Computed values

HSE06 predicts that a thin film exposing the (11-20) face of Sr2AsI (≈9-Å-thick layer with the outermost As substituted by P, indices in the ordered crystal's lattice basis) has a valence band maximum below the vacuum level of 3.7 eV.
AM05 predicts that a RhPSe(001) slab (No. 198) (11.6 Å thick) has a valence band maximum below the vacuum level of 4.9 eV.
r2SCAN+rVV10 gives a 2D sheet of germanium monosulfide (No. 156) (2-layer slab) (remark: doubtful) a valence band maximum below the vacuum level of 6.5 eV. As measured, GeS (orthorhombic layered, Pnma) has an ionisation energy of 5.74 eV (XPS).
LDA gives a 2D sheet of Hf2S3Se (No. 6) (2-layer slab) a valence band maximum below the vacuum level of 6.2 eV.
optB88-vdW predicts that a RbTlI2(10-10) slab (No. 166) (7.2 Å thick) has a valence band maximum below the vacuum level of 4.4 eV.
rev-vdW-DF2+U gives the (010) surface of BeZnS2 (Pmn21) (14.5 Å film) a valence band maximum below the vacuum level of 6.3 eV.
PBEsol gives the point defect In_Al in a sheet of MgAl2Se4 (sublattice concentration 1/8) a valence band maximum below the vacuum level of 5.0 eV.
r2SCAN+D3(BJ)-ATM gives the (010) surface of Cd2ZnTe3 (Cc) (20.2 Å film) a valence band maximum below the vacuum level of 5.5 eV.
r2SCAN gives a Mg2HfO4(100) slab (No. 12) (15.8 Å thick) a valence band maximum below the vacuum level of 6.6 eV.
HSE12s predicts that a LiCaBi(100) slab (No. 62) (11.5 Å thick) has a valence band maximum below the vacuum level of 3.7 eV.
r2SCAN predicts that a B5PAs3Sb(11-20) slab (No. 160) (6.8 Å thick) has a valence band maximum below the vacuum level of 5.4 eV.
r2SCAN+D3(BJ) gives a 2D sheet of Ga4SeS3 (No. 12) (2-layer slab) a valence band maximum below the vacuum level of 6.0 eV.